Calculated properties

1. ordered Sc0.8In0.2N in #166, under +3.38% shear between [0001] and [1-100]: PBE theoretical direct band gap 1.362 eV
2. WMoS2Te2, sheet, +1.2% biaxial strain in its plane: Stillinger-Weber (force field) elastic strain energy 3.208 meV/atom, mean in-plane 2D stress (positive = tensile) 1.276 N/m
3. fluorite-type cobalt disilicide in #225, ε_biax = +0.5% in the (001) plane: PBEsol cell volume per atom 12.6 Å^3/atom [experiment: unstrained CoSi2 (Fm-3m): volume = 12.87 Å³/atom (diffraction)]
4. SiPdGe in P31m: PET-OMAD-S (machine-learned potential) (remark: without LO-TO splitting) highest optical phonon frequency at Γ 333 cm⁻¹
5. Ge2Au2Te5 in #164, fixed Ge2Ga2Te5 cell: PBE (remark: doubtful) electronic density of states near the Fermi level (within about 0.2 eV) 0.491 states/eV per atom
6. Al3NP2 in #156: PET-MAD-S 1.6 (machine-learned potential) (remark: without LO-TO splitting) highest optical phonon frequency at Γ 690 cm⁻¹
7. CdHg3Zn2O6 in #156, external pressure of 6 GPa: HSE06 theoretical band gap 0.00 eV
8. ordered AlP0.25As0.75 in #8: PBE E_f -0.52 eV per atom
9. NbO2F in P4/mmm: r²SCAN theoretical band gap 1.37 eV [experiment: NbO2F (alloy, Pm-3m): band gap = 3.2 eV]
10. ScIn3O6 in #146: SevenNet-l3i5 (machine-learned potential) bulk elastic modulus 156 GPa
11. PtPdNi2Ge4 in #6, under +3% shear between [100] and [010]: LDA electronic density of states near the Fermi level (within about 0.2 eV) 0.352 states/eV per atom, elastic strain energy 4.062 meV/atom, shear stress component 3.054 GPa
12. WC-type niobium mononitride: PBE ρ × λ parallel to the c axis 80.87 10⁻¹⁶ Ω m²
13. CaZnSn2O6 in R3: vdW-DF-cx m_e* 0.24 m_e
14. SnSe2O6 in #205: PBE a-axis length 8.364 Å, calculated density 4.230 g/cm³, ⟨d_NN⟩ 1.773 Å [experiment: a = 8.172 Å (single crystal, single-crystal X-ray diffraction), density = 4.534 g/cm³ (α, cubic, single crystal, calculated from X-ray cell)]
15. Ba5VSn4O15 in #65: PBE+U net magnetization 0.04 Bohr magnetons per atom
16. In2GaP2As in #119: PBEsol bulk elastic modulus 67 GPa